## MgMnMo<sub>2</sub>O<sub>8</sub> (P2, no. 3), +1% biaxial strain in the (010) plane
mBJ results
largest spin moment on one atom: 4.457 μB

## triuranium octoxide (U<sub>3</sub>O<sub>8</sub>) (Cmmm, no. 65), started as Cmmm
DFT-HSE06 results
largest spin moment on one atom: 0.837 μB

## NiAlCl<sub>6</sub> (C2/m, no. 12), +3% biaxial strain in the (100) plane
HSEsol results
largest spin moment on one atom: 0.975 μB

## RbFeF<sub>6</sub> (R-3m, no. 166), spins up-up-down
DFT-HSE06 results
largest spin moment on one atom: 2.758 μB
energy relative to the parallel start: -0.364 meV per Fe atom

## MoMnCl<sub>5</sub> (C2/c, no. 15)
DFT-r2SCAN results
largest spin moment on one atom: 4.415 μB

## HfVF<sub>6</sub> (Fm-3m, no. 225)
TASK results
largest spin moment on one atom: 2.793 μB

## CoSnF<sub>6</sub> (I4/m, no. 87), spins alternating (001) planes
vdW-DF-cx results
largest spin moment on one atom: 2.619 μB

## LiLa<sub>2</sub>RuO<sub>6</sub> (C2/m, no. 12), -1.2% biaxial strain in the (001) plane
DFT-HSE06 results
largest spin moment on one atom: 2.116 μB
energy relative to the unstrained cell: 2.828 meV/atom
mean in-plane stress, positive in tension: -2.905 GPa
experimental value: unstrained LiLa2RuO6 (P21/c): ordered moment 2.2 μB (for Ru, give or take 0.2, by neutron diffraction)

## MnSn<sub>2</sub>O<sub>2</sub>Cl<sub>2</sub> (C2/m, no. 12), spins parallel
PBEsol+SOC results
largest spin moment on one atom: 4.377 μB
largest orbital moment on one atom, in size: 0.002 μB

## Ce2O2S (P-3m1), +2% biaxial strain in the (0001) plane
DFT-PBEsol results
largest spin moment on one atom: 0.794 μB
energy relative to the unstrained cell: 8.988 meV/atom
mean in-plane stress, positive in tension: 3.888 GPa

## InCrFCl<sub>2</sub> (P4/mmm, no. 123), spins 120° spiral
DFT-HSE06 results
largest spin moment on one atom: 3.684 μB

## VGeO<sub>4</sub> (I-4, no. 82)
r2SCAN+D3(BJ)-ATM results
largest spin moment on one atom: 0.797 μB

## Rb<sub>2</sub>MnCl<sub>6</sub> (Fm-3m, no. 225), spins tetrahedral
PBEsol+U results
largest spin moment on one atom: 3.530 μB
energy relative to the parallel start: -5.273 meV per Mn atom

## BaCaCo<sub>2</sub>O<sub>8</sub> (C2, no. 5)
DFT-r2SCAN results
largest spin moment on one atom: 0.770 μB

## α-TeVO4 (P21/c), +1.5% biaxial strain in the (100) plane
SCAN results
largest spin moment on one atom: 1.037 μB

## Nb2CoIrPt8 (P-4m2)
OFR2 results
largest spin moment on one atom: 1.986 μB

## La<sub>2</sub>NiPtO<sub>6</sub> (C2/m, no. 12), spins 120° spiral
DFT-HSE06 results
largest spin moment on one atom: 1.675 μB

## Sr<sub>3</sub>MgFe<sub>2</sub>O<sub>9</sub> (P-3m1, no. 164), -3% biaxial strain in the (0001) plane
PBEsol+U results
largest spin moment on one atom: 2.996 μB

## GdLiS<sub>2</sub> (R-3m, no. 166)
PBEsol+U+SOC results
largest spin moment on one atom: 6.827 μB
largest orbital moment on one atom, in size: 0.007 μB

## Fe<sub>2</sub>TeSe<sub>6</sub> (P4<sub>2</sub>/mnm, no. 136)
HSEsol results
largest spin moment on one atom: 3.157 μB

## UO<sub>2</sub>Br (Cmcm, no. 63), +2.4% uniaxial strain along [100]
r2SCAN+D3(BJ) results
largest spin moment on one atom: 0.887 μB
energy relative to the unstrained cell: 13.00 meV/atom
uniaxial stress, positive in tension: 8.115 GPa

## iron antimonate (FeSbO<sub>4</sub>) (I4<sub>1</sub>md, no. 109), spins alternating (001) planes
SCAN results
largest spin moment on one atom: 4.096 μB

## Ca<sub>2</sub>VO<sub>4</sub> (Pbam, no. 55), spins alternating (010) planes
r2SCAN+rVV10 results
largest spin moment on one atom: 1.001 μB

## Mg2RuFeO6 (R3), R3 order with 23% unlike pairs
rVV10 results
remark: doubtful
largest spin moment on one atom: 2.693 μB